How well do first-principles methods describe C8H8HgN4S2 (Fdd2)?

Volume. Calculations give 11.94 Å³/atom with r²SCAN+rVV10. Experiment gives 12.40 Å³/atom (100 K, diffraction).